We ran r2SCAN on Ca4PCl5 in C2/m (remark: without LO-TO splitting) and found that its highest phonon wavenumber at q = 0 (without LO–TO splitting) is 298 cm⁻¹.
We ran LDA on SrO2 in Pa-3 (remark: without LO-TO splitting) and found that its highest phonon wavenumber at q = 0 (without LO–TO splitting) is 914 cm⁻¹. When SrO2 (I4/mmm) is measured, the highest zone-centre phonon is 865 cm⁻¹ (powder, Raman).
When Ti2Sn2Te3SSe4 in P1 (+2.4% shear strain between [010] and [001]) is calculated with PBEsol (remark: without LO-TO splitting), the highest phonon wavenumber at q = 0 (without LO–TO splitting) is 408 cm⁻¹.
We ran PBEsol on LiAlS2 in R-3m (remark: without LO-TO splitting) and found that its highest phonon wavenumber at q = 0 (without LO–TO splitting) is 600 cm⁻¹.
When NbTi5C3 in P31m is calculated with HSE06 (remark: without LO-TO splitting), the highest phonon wavenumber at q = 0 (without LO–TO splitting) is 675 cm⁻¹.
When NiFe2Re in P4/mmm (at 2.5 GPa) is calculated with SOGGA (remark: doubtful: it relaxed to a cell whose proportions differ from the given one's by over 8%; without LO-TO splitting), the highest phonon wavenumber at q = 0 (without LO–TO splitting) is 271 cm⁻¹.
When SeO2 in Aea2 is calculated with HSE06+D3(BJ) (remark: without LO-TO splitting), the highest phonon wavenumber at q = 0 (without LO–TO splitting) is 975 cm⁻¹.
When Fe3Mo3Pt2 in R32 is calculated with PBEsol (remark: without LO-TO splitting), the highest phonon wavenumber at q = 0 (without LO–TO splitting) is 260 cm⁻¹.
We ran r2SCAN on Mg2Zn4Se5Te in P3m1 (remark: without LO-TO splitting) and found that its highest phonon wavenumber at q = 0 (without LO–TO splitting) is 321 cm⁻¹.
We ran rVV10 on VF5 in Cc (at 1.5 GPa) (remark: without LO-TO splitting) and found that its highest phonon wavenumber at q = 0 (without LO–TO splitting) is 799 cm⁻¹.
We ran rVV10 on Bi2BaO4 in C2/m (at 6 GPa) (remark: without LO-TO splitting) and found that its highest phonon wavenumber at q = 0 (without LO–TO splitting) is 626 cm⁻¹.
When ZnCd3S2Te2 in P3m1 (at 6 GPa) is calculated with HSE06 (remark: without LO-TO splitting), the highest phonon wavenumber at q = 0 (without LO–TO splitting) is 341 cm⁻¹.
We ran SOGGA on CdSiN2 in I-42d (+1.2% biaxial strain in the (001) plane) (remark: without LO-TO splitting) and found that its highest phonon wavenumber at q = 0 (without LO–TO splitting) is 895 cm⁻¹.
When In5GaSb5As in P3m1 is calculated with r2SCAN (remark: without LO-TO splitting), the highest phonon wavenumber at q = 0 (without LO–TO splitting) is 210 cm⁻¹.
We ran PET-OMat-S (machine-learned potential) on β-MnB (remark: without LO-TO splitting) and found that its highest phonon wavenumber at q = 0 (without LO–TO splitting) is 754 cm⁻¹.
We ran N12 on AuAg in Pmma (remark: without LO-TO splitting) and found that its highest phonon wavenumber at q = 0 (without LO–TO splitting) is 160 cm⁻¹.
We ran PET-OMAD-S (machine-learned potential) on TiMo2Si2C5 in R3m (+2% biaxial strain in the (0001) plane, other dimensions held) (remark: without LO-TO splitting) and found that its highest phonon wavenumber at q = 0 (without LO–TO splitting) is 758 cm⁻¹.
When WC-type MoN in P-6m2 (+2.4% shear strain between [11-20] and [0001]) is calculated with PET-OMat-S (machine-learned potential) (remark: without LO-TO splitting), the highest phonon wavenumber at q = 0 (without LO–TO splitting) is 450 cm⁻¹.
We ran rVV10 on Ge3SSe5 in P3m1 (on the lattice of Sn3SSe5) (remark: without LO-TO splitting) and found that its highest phonon wavenumber at q = 0 (without LO–TO splitting) is 231 cm⁻¹.
We ran r2SCAN on GeCu2O4 in Fddd (remark: without LO-TO splitting) and found that its highest phonon wavenumber at q = 0 (without LO–TO splitting) is 779 cm⁻¹.
When Sc4Mo4Sn3Ge in I4mm is calculated with PET-OMat-S (machine-learned potential) (remark: without LO-TO splitting), the highest phonon wavenumber at q = 0 (without LO–TO splitting) is 258 cm⁻¹.
When ZnAu2SiTe4 in I-4 is calculated with PET-OMat-S (machine-learned potential) (remark: without LO-TO splitting), the highest phonon wavenumber at q = 0 (without LO–TO splitting) is 309 cm⁻¹.
When CuBi2CrO6 in C2/m is calculated with r2SCAN (remark: without LO-TO splitting), the highest phonon wavenumber at q = 0 (without LO–TO splitting) is 619 cm⁻¹.
When BiInRb2I6 in R-3 (on the lattice of Cs2InBiI6) is calculated with PBEsol (remark: without LO-TO splitting), the highest phonon wavenumber at q = 0 (without LO–TO splitting) is 108 cm⁻¹.